Calculated properties

Crystal  Space group  Case  Functional  Mean atomic volume [A^3/atom]  experimental value
wurtzite ZnS  P63mc  -  revPBE+D3(BJ)  20  volume 19.81 Å³/atom (diffraction)
In2PSb  P-4m2  -  DFT (PBEsol)  30  -
merenskyite (PdTe2)  -  -2.4% equibiaxial strain in (0001)  DFT (PBEsol)  23  unstrained PdTe2 (P-3m1): volume 23.90 Å³/atom (113 K, diffraction)
TiAg2Al  P4mm  -  DFT-LDA  16  -
TiInN2  P4/nmm  m/n superlattice, m = 2, n = 2  PET-MAD-S 1.6 (machine-learned potential)  11  -
B3 ZnO  -  -  DFT-LDA  12  ZnO (P63mc): volume 11.90 Å³/atom (293 K, diffraction)
alpha-Ti  -  -  optB88-vdW  17  volume 17.66 Å³/atom (diffraction)
w-AlN  -  under uniaxial strain of +3% in the [1-100] direction  DFT (PBEsol)  11  unstrained AlN (P63mc): volume 10.43 Å³/atom (diffraction)